First-principles data

With TPSSh, we obtain for MgCd5S3Te3 in P3m1 (on the lattice of MgZn5S3Te3) a computed bandgap of 0.9 eV. With r²SCAN+SOC, we obtain for LaAu2SbAs in P4/nmm a formation energy of -0.6 eV/atom. With mBEEF, we obtain for CrRh3 in Pm-3m (+2% biaxial strain in the (001) plane) a total magnetic moment per atom of 0.5 μB per atom. Calculations on zinc-blende molybdenum mononitride with RPA@r²SCAN yield a formation energy of 0.0 eV/atom. Measurements on MoN (phase not stated) find a formation enthalpy of -17 kcal/mol. With HSE06+D3, we obtain for WSSe in P3m1 (+1.5% biaxial strain in the (0001) plane) a lattice constant a of 3.252 Å, a lattice parameter c of 19.20 Å, a density of 8.353 g/cc, an avg. NN distance rNN of 2.457 Å, a shortest bond length from S to its first coordination sphere of 2.409 Å and a distance from S to its farthest first-shell neighbor of 2.416 Å. With MACE-MPA-0 (machine-learned potential), we obtain for Y2TeO6 in I-42m a mean atomic volume of 15 Å^3/atom. In the lab, Y2TeO6 (P212121) shows a volume of 13.08 Å³/atom (293 K, diffraction). Calculations on Zn2In2S2Se3 in P-3m1 with r²SCANh yield a computed smallest valence-to-conduction band gap at the same k-point of 1.223 eV. Calculations on C4H20Cl6Ir2O6 in P-1 with r²SCAN+D3(BJ) yield a distance from H to its farthest first-shell neighbor of 1.090 Å. With PBEsol, we obtain for Ca2WInO6 in Fm-3m (at 8 GPa) a mean atomic volume of 12 Å^3/atom. With r2SCAN, we obtain for B2 PdAl in Pm-3m (-0.8% biaxial strain in the (001) plane) a density of states N(E) averaged over approximately EF ± 0.2 eV of 0.299 states/eV per atom and an average Fermi velocity of 11.00 10⁵ m/s. With r2SCAN, we obtain for Ga4AlAs2Sb3 in Imm2 (-1% biaxial strain in the (100) plane) an E_strained − E_unstrained of 2.352 meV atom⁻¹ and a mean in-plane stress σ∥ (positive = tensile) of -1.375 GPa. With PBEsol, we obtain for LiAgC2 in P-6m2 (+1.5% biaxial strain in the (0001) plane) a mean atomic volume of 17 Å^3/atom. Calculations on Rb4TeSSe4 in Cm with r2SCAN yield a computed bandgap of 1.1 eV. Calculations on BaAgPS4 in I-4 with B3LYP yield a computed smallest valence-to-conduction band gap at the same k-point of 3.906 eV and a median energy of optical excitations of 7.744 eV. With HSE06, we obtain for a sheet of WS2 (+0.5% biaxial strain in its plane) a computed smallest valence-to-conduction band gap at the same k-point of 2.175 eV. With rev-vdW-DF2, we obtain for GeTeS4 in P2/m a mean atomic volume of 22 Å^3/atom.